Mg2CdZn3Se6 (space group No. 156) by HSE06 -> computed band gap 2.31 eV
AuAg4Sn (space group Pm) by HSE06 -> computed band gap 0.00 eV
CsY2TlSe4 (space group No. 187) by HSE06 -> computed band gap 2.34 eV
Mg4Ag3In (space group No. 123) by HSE06 -> computed band gap 0.00 eV
magnesium germanium nitride (space group No. 166), -1.5% biaxial strain in the (10-10) plane by HSE06 -> computed band gap 3.85 eV [measured: MgGeN2 (Pna21): band gap = 4.28 eV (film, optical transmittance)]
thortveitite-type yttrium pyrosilicate, +2% biaxial strain in the (001) plane by revTPSS -> computed band gap 4.78 eV
CaBi2SnO6 (space group No. 146) by HSE12 -> computed band gap 4.74 eV
Zr3TaC2N2 (space group No. 166), +3% biaxial strain in the (0001) plane, other dimensions held by PBEsol -> computed band gap 0.00 eV
Mo4S3Se3Te2 (space group No. 156) by r2SCAN -> computed band gap 0.00 eV
BeCdO2 (space group No. 31) by M06-SX -> computed band gap 2.95 eV
WMo2O8 (space group No. 164), +3% biaxial strain in the (0001) plane, other dimensions held by rVV10 -> computed band gap 0.00 eV
Ga4TeSeS2 (space group Cm) by LDA -> computed band gap 0.77 eV
Cs2SnF3Br (space group No. 107) by DSH+SOC -> computed band gap 6.24 eV
TiIrRhIn (space group No. 119), +1% biaxial strain in the (001) plane, other dimensions held by r2SCAN -> computed band gap 0.00 eV
MnCo (space group No. 51), +0.5% biaxial strain in the (001) plane by mBEEF -> computed band gap 0.00 eV
MgZnSi2Sb3P (space group P1), -1.6% uniaxial strain along [001] by PBEsol+D3 -> computed band gap 0.62 eV